DFT results

At the r²SCAN+rVV10 level, 1T'-TaTe2 [C2/m] shows a cell volume per atom of 27 Å³ per atom. Experimentally, TaTe2 (C2/m) has a volume of 26.32 Å³/atom (diffraction). According to DFT-r2SCAN, inverse spinel MgAl2O4 [P4_122, #91] has an incompressibility of 213 GPa. In experiments on MgAl2O4 (spinel, Fd-3m), the bulk modulus is 195 GPa (298 K).